Calculated properties

When NbTiW4CN5 in Pm is calculated with HSEsol, the volume is 10 Å³ per atom. When manganese zinc telluride (MnZn3Te4) in R3m, #160 (FM configuration) is calculated with LDA+U, the total magnetic moment per atom is 0.6 μB per atom. When titanium vanadium indium boride (TiV3In2B2) in P3m1, #156 is calculated with RPA@r²SCAN, the E_f is -0.3 eV/atom. We ran DFT-PBEsol on Li2PtH6 in Fm-3m and found that its E_f is -0.4 eV/atom. We ran PET-OMAD-S (machine-learned potential) on Au2HgSnSSe3 in Cm and found that its Voigt–Reuss–Hill shear modulus is 11.10 GPa, its Hill Young's modulus E_H is 30.05 GPa, its ν_H is 0.354, its aggregate compressional wave velocity V_P is 2.480 km s⁻¹, its shear sound speed (polycrystalline) is 1.179 km s⁻¹ and its Debye temperature (elastic) is 134.1 K. We ran MACE-MPA-0 (machine-learned potential) on the Sr-Co-Cu-Zn compound SrCoCuZn in R3m, #160 (remark: without LO-TO splitting) and found that its ω_max(Γ) is 228 1/cm. We ran hybrid DFT (HSE06) on the Mn-Ir-Sn compound MnIr2Sn4 in R-3m, #166 (remark: not the ground state; doubtful: it relaxed to a cell whose proportions differ from the given one's by over 8%) and found that its computed E_gap is 0.0 eV. When HfZrC2 in P4/mmm is calculated with DFT (r2SCAN), the a is 3.304 Å, the cell parameter along the c axis is 4.673 Å, the crystal density is 9.558 g/cm³ and the mean distance to the closest neighbouring atom is 2.337 Å. When CaAgTeF in P4/nmm (+1% uniaxial strain along [001], other dimensions held) is calculated with DFT-PBEsol, the strain energy is 0.346 meV atom⁻¹ and the tension-positive uniaxial stress is 0.752 GPa. When calcium titanium chloride (CaTiCl5) in C2/c, #15 is calculated with DFT-PBEsol, the E_f is -1.9 eV/atom. When sodium bismuth tungsten oxide (NaBiW2O8) in C2/m, #12 is calculated with hybrid DFT (HSE06), the computed E_g^dir is 4.275 eV. In experiments on NaBiW2O8 (alloy, I41/a), the band gap is 3.6 eV (10 K, optical transmission). When the Mg-Ir-Ni-Ga compound MgIrNiGa in F-43m, #216 is calculated with r²SCAN-L, the E_f is -0.4 eV/atom. When the Mg-Ir-Ga compound Mg2Ir2Ga3 in C2/m, #12 (+2.4% biaxial strain parallel to (001)) is calculated with DFT (r2SCAN) (remark: doubtful), the strain energy is 7.676 meV atom⁻¹. We ran MACE-MPA-0 (machine-learned potential) on the Ti-Ir-Cu-In compound TiIrCuIn in F-43m, #216 (+1.6% biaxial strain parallel to (111)) and found that its strain energy is 6.134 meV atom⁻¹ and its average in-plane stress (tensile positive) is 3.854 GPa. When Ir2BC in P-6m2 is calculated with DFT-PBEsol, the crystal density is 15.91 g/cm³, the mean distance to the closest neighbouring atom is 2.160 Å, the a is 3.038 Å, the cell parameter along the c axis is 21.27 Å and the mean distance between the iridium site and the 6 closest atoms is 2.202 Å. When barium lithium hafnium selenide (BaLi2HfSe4) in I-42m, #121 is calculated with hybrid DFT (HSE06), the computed E_gap is 3.3 eV. We ran WC on Ga4Al2As3Bi3 in P3m1, #156 and found that its volume is 27 Å³ per atom. When In6AsN5 in P31m, #157 is calculated with hybrid DFT (HSE06), the computed E_gap is 0.4 eV. We ran DFT (LDA) on CClN in Pmmn, #59 (under 4.5 GPa) and found that its computed E_gap is 4.6 eV. We ran DFT (r2SCAN) on barium titanium tin oxide (Ba2TiSnO6) in P4/mmm, #123 (sheared by +5.4% between the [001] and [110] axes) and found that its strain energy is 14.21 meV atom⁻¹ and its tangential stress is 6.271 GPa. We ran DFT (LDA) on C6H6N4O2 in P-1 (at 6 GPa) (remark: doubtful) and found that its m_h* (harmonic average over directions) is 4.673 mₑ. When GeP2 in Pa-3, #205 is calculated with DFT (r2SCAN), the E_f is 0.1 eV/atom. We ran DFT-PBEsol on AlB2-type TaB2 in P6/mmm (+1.5% biaxial strain in the (10-10) plane) and found that its density of electronic states g(E) within roughly 0.2 eV on either side of the Fermi level is 0.345 states/eV per atom, its average band velocity magnitude at E_F is 8.558 10⁵ m/s, its strain energy is 7.989 meV atom⁻¹ and its average in-plane stress (tensile positive) is 9.294 GPa. We ran evGW@r²SCAN on LiAs3O8 in C2/m, #12 (+3% biaxial strain parallel to (001)) and found that its computed E_g^dir is 4.410 eV. We ran DFT-PBEsol on the Ti-Ta-Ir-Ni compound TiTaIrNi5 in Pmm2, #25 (under biaxial strain of -1.5% in the (010) plane, other dimensions fixed) (remark: doubtful: the average over energy may be far from the value at the Fermi level itself, and can even change the other way) and found that its density of electronic states g(E) within roughly 0.2 eV on either side of the Fermi level is 0.346 states/eV per atom. When TlRbLi2TeSe in Pm, #6 is calculated with PET-OMat-S (machine-learned potential), the volume is 29 Å³ per atom. When the Co-Cu compound Co3Cu in Pmmn, #59 is calculated with DFT (r2SCAN), the density of electronic states g(E) within roughly 0.2 eV on either side of the Fermi level is 0.650 states/eV per atom, the spin polarization around the Fermi energy is -57.77 % and the max. atomic spin moment m_s is 1.878 Bohr magnetons. We ran PET-MAD-S 1.6 (machine-learned potential) on bismuth thallium fluoride (BiTlF6) in R-3, #148 and found that its Voigt–Reuss–Hill shear modulus is 11.39 GPa, its Hill Young's modulus E_H is 28.58 GPa, its single-crystal elastic constant C11 is 24.44 GPa, its single-crystal elastic constant C12 is 8.43 GPa, its single-crystal elastic constant C13 is 20.79 GPa and its single-crystal elastic constant C33 is 58.52 GPa. When lithium scandium niobium oxide (LiSc2NbO6) in R3, #146 is calculated with DFT (r2SCAN), the median ħω of optical transitions is 8.278 eV. We ran rVV10 on C5H6N2O5 in P-1 (at 2 GPa) and found that its computed E_g^dir is 2.452 eV. We ran hybrid DFT (HSE06) on CoNi2Cu3Al6 in Pm (+1.5% biaxial strain in the (001) plane) and found that its total magnetic moment per atom is 0.1 μB per atom. When molybdenum titanium selenide (Mo2TiSe6) in P-31m, #162 is calculated with hybrid DFT (HSE06), the computed E_gap is 0.0 eV.